optB88-vdW predicts that BaSrTiTe2Se2 (P21) (remark: doubtful: the cell and its end members may not have kept one structure) has a mixing energy relative to BaSrTiSe4 and BaSrTiTe4 in the P21/m structure of 0.074 meV per atom.

r2SCAN gives Ta2VRh (P4/mmm) a cell length a of 3.148 Å, a length of lattice vector c of 6.313 Å, a crystallographic density Dx of 13.69 g/cc and an average distance from each atom to its closest neighbor of 2.713 Å.

WC predicts that Al3Pt2Ir (Cmmm, no. 65) has a N(E) within ~0.2 eV of EF of 0.343 states/eV per atom.

MS-PBEl gives CuSrBaLiO4 (Pmmm, no. 47) a harmonic mean of the directional hole effective masses of 1.097 m₀.

r2SCAN gives Ga3LuY3B (Cm, no. 8) a formation energy from the elements of -0.55 eV/atom.

r²SCAN+SOC gives rhombohedral NiF3 (R-3c, no. 167) a theoretical bandgap energy of 0.00 eV.

r2SCAN predicts that AgYSSe (Cmm2, no. 35) (under uniaxial strain of +0.75% in the [010] direction) has a static εr of 17.5.

r²SCAN+rVV10+SOC gives Zr2HfSc3P6 (C2/m, no. 12) a theoretical bandgap energy of 0.00 eV.

PET-OMAD-S (machine-learned potential) predicts that Zn3MgS2Te2 (R3m, no. 160) has a softest optical mode frequency at q = 0 (negative if unstable) of 35.30 cm^-1.

HSE06 predicts that B1 PbS (under uniaxial strain of -0.5% in the [110] direction) has a theoretical minimum vertical band gap of 0.851 eV, a strain energy per atom of 0.141 meV per atom and a uniaxial tensile stress (negative in compression) of -0.338 GPa. In experiments on unstrained PbS (rocksalt, Fm-3m), the smallest direct gap is 0.41 eV (300 K, direct).

r2SCAN gives Ge3N4 (P31c) (+1.2% uniaxial strain along [11-20]) a static εr of 9.2. In experiments on Ge3N4 (phase not stated), the static permittivity is 6.5 (film).

HSE06 gives alpha-LiFeO2-type InLiO2 a theoretical bandgap energy of 3.37 eV. In experiments on it, the optical gap is 4.0 eV (from a Tauc plot, at an unstated temperature, by diffuse reflectance, on a powder).

PBEsol gives AlCuNiNb (P-6m2, no. 187) an electrical resistivity at 300 K of 55.1 μΩ cm.

LDA predicts that Al2CuZnAg4 (Cmmm, no. 65) (remark: doubtful: it includes the strain energy of another functional's geometry) has a formation energy from the elements of -0.08 eV/atom.

r2SCAN gives In5Au2Sr (C2/m, no. 12) a B0 of 57 GPa.

optB86b-vdW predicts that L12 Mn3Ge (ε_biax = -2% in the (001) plane) has a magnetic moment of 1.26 Bohr magnetons per atom. In experiments on unstrained Mn3Ge (D0_22, I4/mmm), the saturation moment per atom is 0.23 μB (298 K, composition Mn3.4Ge).

r2SCAN gives GaAgSe2O8 (C2/m, no. 12) (ε_biax = -3% in the (001) plane) (remark: without LO-TO splitting) a highest phonon wavenumber at q = 0 (without LO–TO splitting) of 967 cm^-1.

r2SCAN predicts that SnPbGe3Si3 (Pm) (+1.6% biaxial strain in the (001) plane) has a volume per atom of 25.7 Å³/atom.

r2SCAN gives SnPb3Te4 (R-3m, no. 166) (remark: doubtful) a harmonic mean of the directional hole effective masses of 0.106 m₀.

HSE06 gives AgZrGe2 (P4/nmm, no. 129) a c44 of 71.75 GPa, an isotropic Poisson ratio (VRH) of 0.258, an isotropic aggregate VP of 5.079 km s⁻¹, a transverse acoustic velocity vT in polycrystalline form of 2.899 km s⁻¹ and a Debye temperature derived from elastic moduli of 366.1 K.

PBEsol gives ScCaBa2Sb2 (P-4m2, no. 115) a N(E) within ~0.2 eV of EF of 1.571 states/eV per atom, a G_VRH of 8.80 GPa, an E_VRH of 24.22 GPa, a c11 of 51.98 GPa, a c12 of 27.05 GPa and a c13 of 21.53 GPa.

LDA gives Ga4CO4 (Cmc21, no. 36) a formation energy from the elements of -1.49 eV/atom.

HSE06 gives Cu4AlTa (F-43m, no. 216) a B0 of 155 GPa.

PBEsol predicts that R-phase FeBiO3 (ε_biax = -2% in the (0001) plane) (remark: without LO-TO splitting) has a highest phonon wavenumber at q = 0 (without LO–TO splitting) of 584 cm^-1. In the lab, unstrained FeBiO3 (R3c) shows a highest zone-centre phonon of 598.84 cm⁻¹ (E mode, highest Raman-active mode).